First-principles data

We ran HSEsol on SnS2 in Fd-3m and found that its calculated direct band gap is 2.028 eV. As measured, SnS2 (CdI2 type (C6), P-3m1) has a smallest direct gap of 2.88 eV (direct transition, optical absorption).
When alpha-quartz BeF2 (-0.75% biaxial strain parallel to (0001)) is calculated with GW (G0W0 from PBE), the calculated direct band gap is 13.18 eV.
We ran GGA-PBE on CoAlO3 in R-3 (at 3 GPa) and found that its calculated direct band gap is 1.359 eV.
We ran GW (G0W0 from PBE) on w-BN in P63mc (-1.2% biaxial strain in the (0001) plane) and found that its calculated direct band gap is 10.32 eV. Measurements on BN (hexagonal (layered), P63/mmc) find a smallest direct gap of 6.42 eV (film, 300 K, photocurrent excitation spectroscopy).
When TiZr2SiO8 in Cmmm is calculated with PBE0, the calculated direct band gap is 4.017 eV.
When AlGa3In2N6 in P3m1 is calculated with PBE0@PBE, the calculated direct band gap is 2.474 eV.
We ran LDA on AlInCu2O4 in P-3m1 and found that its calculated direct band gap is 1.450 eV.
When Bi2Na2S3Se in Imm2 (under uniaxial strain of -3.6% in the [010] direction, other dimensions fixed) is calculated with GGA-PBE, the calculated direct band gap is 0.715 eV.
When HfZr3Se8 in C2/m (+2.4% uniaxial strain along [100], other dimensions held) is calculated with r²SCAN, the calculated direct band gap is 0.671 eV.
When Na2PbO2 in C2/c is calculated with HSE06@PBE, the calculated direct band gap is 2.949 eV.
When ScAlGa2N4 in Pm (+3.6% shear strain between [001] and [100]) is calculated with GW (G0W0 from PBE), the calculated direct band gap is 3.910 eV.
When YAl2InN4 in I-4m2 is calculated with r²SCAN+SOC, the calculated direct band gap is 1.637 eV.